Calculated properties

KGdPdO₃ [C2/m], neutral vacancy on the Gd sublattice (V_{Gd}), simulation box of 36 atoms by DFT (PBEsol) (remark: doubtful: the run may have ended in a false, metastable or unconverged electronic or spin state) => total spin moment per cell 34.99 μB
PdAg₅Sn₂ [P3m1], Li-on-Ag substitution (Li_{Ag}) (site 3 of 5), dopant: Li, 20% by r2SCAN meta-GGA => D(E) averaged from about 0.4 eV below to about 0.4 eV above E_F 0.313 states/eV per atom
Nb2Sn4S6Se5Cl [Cm], close pair by rVV10 (remark: doubtful: the average over energy may be far from the value at the Fermi level itself, and can even change the other way) => D(E) averaged from about 0.4 eV below to about 0.4 eV above E_F 0.228 states/eV per atom
Mg₄SnSb [P4/mmm], neutral C in an interstitial position (Cᵢ), 48-atom supercell, referenced to the pure elements by r2SCAN+rVV10 (remark: doubtful: it includes the strain energy of another functional's geometry) => E_form 0.8 eV
Hf₅Mo₅Ge₆ [P321], neutral vacancy on the Mo sublattice (V_{Mo}) (13-fold site), simulation box of 32 atoms by OFR2 => D(E) averaged from about 0.4 eV below to about 0.4 eV above E_F 0.627 states/eV per atom
Rb₂Ag₂CdHgSe₄ [C222] by HSE06 hybrid DFT => B_0 24 GPa
Pd4Ni5 [I4/mmm] by DFT (PBEsol) => D(E) averaged from about 0.4 eV below to about 0.4 eV above E_F 1.441 states/eV per atom, spin polarization around the Fermi energy -60.60 %, largest single-site spin moment (m_max) 0.836 μB
Mg₂Ta₂Ir₃ [R3̄m], Pt-on-Ir substitution (Pt_{Ir}) (11-fold site), 1/12 substitution by r2SCAN-L (remark: doubtful: it includes the strain energy of another functional's geometry) => ΔE_sub 0.0 eV
Ti₄VGe₃ [C2/c], W-on-vanadium substitution (W_{V}), 1/4 substitution by DFT (PBEsol) => ΔE_sub 0.4 eV
Nb₃Mo₃AgAl [R3] by r2SCAN meta-GGA => cell parameter a 7.214 Å, lattice parameter c 8.796 Å
Ti₂CuAl [P3m1], neutral vacancy on the Ti sublattice (V_{Ti}) (site 2 of 4), simulation box of 32 atoms by DFT (PBEsol) => D(E) averaged from about 0.4 eV below to about 0.4 eV above E_F 0.984 states/eV per atom
Nb2Pt [I4/mcm], (101) surface, 10.0 Å film by DFT (PBEsol) (remark: doubtful: this method may have relaxed the cell to another structure than the given one) => D(E) averaged from about 0.2 eV below to about 0.2 eV above E_F 1.158 states/eV per atom
Mn2Fe3Ni5 [P2/m], neutral Mn-on-Ni antisite (site 3 of 3), 30-atom cell by r2SCAN meta-GGA (remark: doubtful: the cells may be in different spin or electronic states, so their differences needn't come from the stated change) => D(E) averaged from about 0.4 eV below to about 0.4 eV above E_F 0.662 states/eV per atom
Mg2TiIn3S8 [R-3m] by HSE06 hybrid DFT (remark: doubtful) => calculated widest band gap in the vicinity of the Fermi level 1.873 eV
In₃Au₄Sb₃Bi₂ [Cm] by WC => D(E) averaged from about 0.4 eV below to about 0.4 eV above E_F 0.372 states/eV per atom
hexagonal LiO [P63/mmc], Zr substituting for Li (site 2 of 2), 1 in 16 by rSCAN => total spin moment per cell 3 μB, largest single-site spin moment (m_max) 0.414 μB
K₂In₂AsP [P1̄] by DFT-LDA (remark: doubtful: it includes the strain energy of another functional's geometry) => mixing energy relative to KInP and KInAs in the C2/m structure 1.094 meV per atom
SrMgAu2Zn2 [P-3m1], (11-20) surface, 9.0 Å film by r2SCAN meta-GGA => D(E) averaged from about 0.2 eV below to about 0.2 eV above E_F 0.437 states/eV per atom
9R-BaRuO₃ by HSE12 => D(E) averaged from about 0.4 eV below to about 0.4 eV above E_F 0.257 states/eV per atom
Ca2Ir2GeSi [P4mm], neutral H interstitial, 24-atom cell, from the pure elements by r2SCAN meta-GGA => E_form -0.5 eV
RbMo3Se3 [P63/m], (10-10) surface, 8.0 Å film by r2SCAN meta-GGA => ⟨d_NN⟩ 2.739 Å, vertical distance between the film's topmost and bottommost nuclei 5.634 Å, minimum interatomic distance 2.621 Å
Sc₃RuGa₂Al₃ [P6̄2m] by DFT (PBEsol) => C33 181.8 GPa, C44 87.33 GPa, isotropic Poisson ratio (VRH) 0.235, polycrystalline longitudinal sound velocity 6.357 km/s, polycrystalline shear wave velocity 3.742 km/s, Debye temperature derived from elastic moduli 477.6 K
IrCo [Pnma] by r2SCAN+rVV10 => D(E) averaged from about 0.2 eV below to about 0.2 eV above E_F 1.058 states/eV per atom, spin polarization around the Fermi energy 0.44 %, largest single-site spin moment (m_max) 1.888 μB
clinopyroxene MnGeO₃ by AM05 (remark: not the ground state) => largest single-site spin moment (m_max) 4.460 μB [experiment: ordered moment 4.29 μB (for Mn, 4 K, neutron powder diffraction)]